| Formula | Space group | Case | Functional | Remark | Result | lab value |
|---|---|---|---|---|---|---|
| Zn$_5$MgO$_6$ | No. 146 | - | PBEsol+D3(BJ) | doubtful: it includes the strain energy of another functional's geometry | energy of formation -1.83 eV per atom | - |
| MnP-type WP | Pnma | - | PET-MAD-S 1.6 (machine-learned potential) | - | volume 14.5 Å³ per atom | volume 14.39 Å³/atom (diffraction) |
| LaCoMnSi2 | I-4m2 | - | SevenNet-0 (machine-learned potential) | - | lowest optical phonon at the zone centre (negative if imaginary) 108.1 cm⁻¹ | - |
| Ga$_6$Na$_3$K | No. 107 | +3% equibiaxial strain in (001) | DFT-LDA | - | lattice constant a 6.040 Å; lattice constant c 13.17 Å; density 3.639 g/cm³; mean distance to the nearest neighbour 2.767 Å; shortest distance from Ga to its first shell of neighbours 2.465 Å; longest distance from Ga to its first shell of neighbours 3.309 Å | - |